We ran r2SCAN on TiFePt2 (space group Fmmm) and found that its lattice constant a is 5.497 Å, its lattice constant b is 5.500 Å, its lattice constant c is 7.645 Å, its density is 14.19 g/cm³, its mean distance to the nearest neighbour is 2.726 Å and its mean distance from Fe to its 12 nearest neighbours is 2.734 Å.
We ran r2SCAN on AlAsB2P2 (space group I-4m2, #119) (+1% biaxial strain parallel to (001)) and found that its lattice constant a is 3.485 Å, its lattice constant c is 15.13 Å, its density is 3.352 g/cm³, its mean distance to the nearest neighbour is 2.101 Å, its shortest distance from Al to its first shell of neighbours is 2.310 Å and its longest distance from Al to its first shell of neighbours is 2.310 Å.
We ran r2SCAN on Cu2GaZr (space group Fm-3m, #225) and found that its lattice constant a is 6.180 Å, its density is 8.105 g/cm³, its mean distance to the nearest neighbour is 2.676 Å, its shortest distance from Zr to its first shell of neighbours is 2.676 Å and its longest distance from Zr to its first shell of neighbours is 2.676 Å.
We ran PBEsol on BaSiZn (space group P63/mmc, #194) and found that its lattice constant a is 4.302 Å, its lattice constant c is 9.676 Å, its density is 4.943 g/cm³ and its mean distance to the nearest neighbour is 2.811 Å. When it is measured, a = 4.387, c = 9.683 Å (diffraction).
When HfIrLiSn (space group F-43m, #216) is calculated with r2SCAN, the lattice constant a is 6.417 Å, the density is 12.48 g/cm³ and the mean distance to the nearest neighbour is 2.779 Å.
When F6LiPt (space group R-3, #148) is calculated with r2SCAN (remark: doubtful), the lattice constant a is 7.035 Å and the mean distance from the Li site to its 12 nearest neighbours is 2.680 Å. In the lab, it shows a = 4.975 Å (single crystal, 100 K, single-crystal X-ray diffraction).
We ran r2SCAN on AuBa2Mg (space group Amm2, #38) and found that its lattice constant a is 4.844 Å, its lattice constant b is 5.006 Å, its lattice constant c is 12.71 Å, its density is 5.345 g/cm³ and its mean distance to the nearest neighbour is 3.163 Å.
We ran r2SCAN on Se3Ta2 (space group P21/m, #11) (+2.4% biaxial strain parallel to (100)) and found that its lattice constant a is 6.590 Å, its lattice constant b is 3.508 Å, its lattice constant c is 9.494 Å, its density is 9.424 g/cm³, its mean distance to the nearest neighbour is 2.580 Å and its shortest distance from Ta to its first shell of neighbours is 2.515 Å. In experiments on Se3Ta2 (P21/m), a = 6.495, b = 3.408, c = 9.206 Å (cell quoted from ICSD 42982, on the paper's own axes). In experiments on unstrained Se3Ta2 (Mo2S3 type, P21/m), the density is 10.04 g/cm³ (X-ray density, X-ray diffraction).
We ran HSE06 on wurtz-stannite AgCd2GaSe4 (space group Pmn21) and found that its lattice constant a is 8.561 Å, its lattice constant b is 7.281 Å, its lattice constant c is 6.955 Å, its density is 5.503 g/cm³, its mean distance to the nearest neighbour is 2.508 Å and its mean distance from Ag to its 4 nearest neighbours is 2.683 Å. Experiment gives it a = 8.405, b = 7.193, c = 6.843 Å (powder X-ray diffraction, on the paper's own axes). Experiment gives AgCd2GaSe4 (orthorhombic wurtzite superstructure) a density of 5.763 g/cm³ (calculated from lattice parameters).
When Ga2Ni4ScY (space group P-6m2, #187) is calculated with r2SCAN, the lattice constant a is 4.081 Å, the lattice constant c is 8.461 Å, the density is 6.913 g/cm³ and the mean distance to the nearest neighbour is 2.494 Å.
When CrNb5 (space group Cmmm, #65) (-2.4% biaxial strain parallel to (010)) is calculated with r2SCAN, the lattice constant a is 4.596 Å, the lattice constant b is 13.87 Å, the lattice constant c is 3.162 Å, the density is 8.511 g/cm³, the mean distance to the nearest neighbour is 2.738 Å and the shortest distance from Cr to its first shell of neighbours is 2.685 Å.
When GaNaO4Zn2 (space group I-42m, #121) (-1% biaxial strain parallel to (110)) is calculated with r2SCAN, the lattice constant a is 4.833 Å, the lattice constant c is 8.300 Å, the density is 4.925 g/cm³, the mean distance to the nearest neighbour is 1.926 Å, the shortest distance from Zn to its first shell of neighbours is 1.978 Å and the longest distance from Zn to its first shell of neighbours is 1.984 Å.
When CdGaZr4 (space group I422, #97) (uniaxial strain ε = -2% along [110]) is calculated with r2SCAN, the lattice constant a is 6.861 Å, the lattice constant c is 5.436 Å, the density is 7.100 g/cm³, the mean distance to the nearest neighbour is 2.846 Å, the shortest distance from Ga to its first shell of neighbours is 2.718 Å and the longest distance from Ga to its first shell of neighbours is 2.957 Å.
We ran r2SCAN on Heusler AlRu2Ta (space group Fm-3m, #225) and found that its lattice constant a is 6.146 Å, its density is 11.73 g/cm³ and its mean distance to the nearest neighbour is 2.661 Å. When it is measured, a = 6.13 Å (powder X-ray diffraction).
When InAl3Sb2P2 (space group P3m1) (+1% uniaxial strain along [1-100]) is calculated with HSE06, the lattice constant a is 4.207 Å, the lattice constant c is 13.74 Å, the density is 3.978 g/cm³, the mean distance to the nearest neighbour is 2.476 Å, the shortest distance from Al to its first shell of neighbours is 2.373 Å and the longest distance from Al to its first shell of neighbours is 2.667 Å.
When trigonal iron thiogallate is calculated with rVV10, the lattice constant a is 3.624 Å, the lattice constant c is 11.90 Å, the density is 3.969 g/cm³ and the mean distance to the nearest neighbour is 2.303 Å. When it is measured, a = 3.654, c = 12.056 Å (diffraction).